DFT results

UPS(100) surface (P4/nmm, tetragonal), thickness t = 14.8 Å; LDA+SOC; theoretical bandgap: 0.0 eV [experiment: bulk UPS (P4/nmm): band gap 0 eV (a metal, no gap)]
BaCu₂Si(010) surface (Pmmn, orthorhombic), thickness t = 13.1 Å; HSEsol+SOC; theoretical bandgap: 0.0 eV
LaPTe (Pnma), (010) surface, 6.0 Å film; HSEsol; theoretical bandgap: 0.0 eV
Ca₅MnP₄(010) surface (Cm, monoclinic), thickness t = 4.0 Å; HSE12s (remark: not the ground state); theoretical bandgap: 1.5 eV
Nb₂CoSi₂ (C2/m, monoclinic); DFT-HSE06; theoretical bandgap: 0.0 eV
TaFeB4 (P6/mmm), (11-20) surface, 9.3 Å film; DFT-HSE06; theoretical bandgap: 0.0 eV
MgScRhPd, (110) slab, t ≈ 11 Å, outermost Mg atoms replaced with Cd; HISS; theoretical bandgap: 0.0 eV
Ga₂Si₂O₇(010) surface (P2₁/c, monoclinic), thickness t = 14.1 Å; DFT-HSE06; theoretical bandgap: 4.7 eV